Benchmark for CaBi2 (Cmcm)

Resistivity at 300 K: calculated: PBEsol + spin-orbit coupling 57 μΩ cm; DFT-PBEsol 25.35 μΩ cm | experiment: 47.34 μΩ cm (single crystal, 300 K, PPMS)
Volume: calculated: PBE+D3 29.76 Å³/atom; r2SCAN+D3 30.36 Å³/atom; PBE0 30.96 Å³/atom; r2SCAN+D4 30.9 Å³/atom; SevenNet-0 (machine-learned potential) 31.57 Å³/atom; OFR2 30.13 Å³/atom; DFT (LDA) 28.78 Å³/atom; DFT-r2SCAN 31.21 Å³/atom; HSE06+D3 28.49 Å³/atom; DFT-PBE 31.5 Å³/atom; the learned potential PET-MAD, at its own relaxed structure and not DFT's 31.34 Å³/atom; MACE-MPA-0 (machine-learned potential) 31.95 Å³/atom; DFT-PBEsol 29.85 Å³/atom; vdW-DF3-opt2 30.45 Å³/atom | experiment: 30.82 Å³/atom (diffraction)
Superconducting temperature: calculated: PBEsol + spin-orbit coupling 0.77 K; PBEsol + spin-orbit coupling, by Allen and Dynes formula 0.9 K; PBEsol + spin-orbit coupling, by McMillan's formula 0.88 K | experiment: 2 K (from the heat capacity, on a single crystal); 1.95 K
Debye temperature: calculated: SCAN 167 K; HSEsol 168 K; PBE0 150 K; DFT-PBEsol 168 K; revPBE+D3 177 K; rVV10 150 K; DFT (LDA) 173 K; AM05 168 K; r2SCAN, from the elastic constants 152 K; r2SCANh 155 K; DFT-r2SCAN 151 K; DFT-PBE 155 K; DFT-HSE06 159 K; r2SCAN+D3 164 K | experiment: 157 K (orthorhombic ZrSi2 type, single crystal, calorimetric, low-temperature specific heat in 500 Oe)
Electron-phonon coupling: calculated: PBEsol + spin-orbit coupling 0.54 | experiment: 0.59 (orthorhombic ZrSi2 type, single crystal, by McMillan's formula, specific heat with McMillan formula)
Band gap: calculated: revPBE+D3(BJ) 0.00 eV; DFT (LDA) 0.00 eV; DFT-r2SCAN 0.00 eV; DFT-HSE06 0.00 eV; r2SCAN+D3(BJ) 0.00 eV; PBEsol+D3(BJ) 0.00 eV; PBE+D3(BJ) 0.00 eV; AM05 0.00 eV; WC 0.00 eV; LAK 0.00 eV; rSCAN 0.00 eV; BLYP 0.00 eV; DFT-PBE 0.00 eV; DFT-PBEsol 0.00 eV | experiment: 0 eV (a metal, no gap)